Calculations on trigonal NbWSe3Te (P3m1) with DFT (PBE) (remark: doubtful: it includes the strain energy of another functional's geometry) yield a formation enthalpy of -0.57 eV/atom. With DFT (PBEsol), we obtain for tetragonal CaMnCoP2 (I-4m2) a formation enthalpy of -0.94 eV/atom. With DFT (PBEsol), we obtain for tetragonal InGa2Sb3 (I-4m2) a formation enthalpy of -0.08 eV/atom. Calculations on a sheet of ordered WTe1.5S0.5 with DFT (PBEsol) (remark: doubtful) yield a formation enthalpy of -0.24 eV/atom. With DFT (PBE), we obtain for pyrite-type SnO2 (Pa-3) (remark: doubtful: it includes the strain energy of another functional's geometry) a formation enthalpy of -1.54 eV/atom. When SnO2 (tetragonal, P42/mnm) is measured, the formation enthalpy is -580.7 kJ/mol (298 K). Calculations on PtAsBr (P3m1) with PBE+D3(BJ) yield a formation enthalpy of -0.33 eV/atom. With rev-vdW-DF2, we obtain for monoclinic Si6Ge3CSn2 (Cm) a formation enthalpy of 0.29 eV/atom. Calculations on Nb6CN2 (P-31m) with WC (remark: doubtful: it includes the strain energy of another functional's geometry) yield a formation enthalpy of -0.91 eV/atom. Calculations on trigonal EuAl2Si2 (P-3m1) with DFT (PBE) yield a formation enthalpy of -0.37 eV/atom. Calculations on orthorhombic CrNbSe4 (Pmn2_1) with WC (remark: doubtful: it includes the strain energy of another functional's geometry) yield a formation enthalpy of -0.65 eV/atom. With DFT (r2SCAN), we obtain for monoclinic In2Al5GaAs5N3 (Pm) a formation enthalpy of -0.51 eV/atom. With optB88-vdW, we obtain for hexagonal WAsBr (P6_3mc) (remark: doubtful: it includes the strain energy of another functional's geometry) a formation enthalpy of -0.08 eV/atom. With PBE+D3(BJ), we obtain for matlockite-type BaFI (P4/nmm) (remark: doubtful: it includes the strain energy of another functional's geometry) a formation enthalpy of -3.12 eV/atom. Calculations on 3R-molybdenum(IV) telluride with PBE+D2 yield a formation enthalpy of -0.23 eV/atom. As measured, MoTe2 (P21/m) has a formation enthalpy of -84 kJ/mol (powder, 298.15 K, quoted from O'Hare and Hope). With PET-OMat-S (machine-learned potential), we obtain for hexagonal CoPd (P-6m2) a formation enthalpy of 0.10 eV/atom. Calculations on TaNb (Cmmm) with AM05 (remark: doubtful: it includes the strain energy of another functional's geometry) yield a formation enthalpy of 0.00 eV/atom.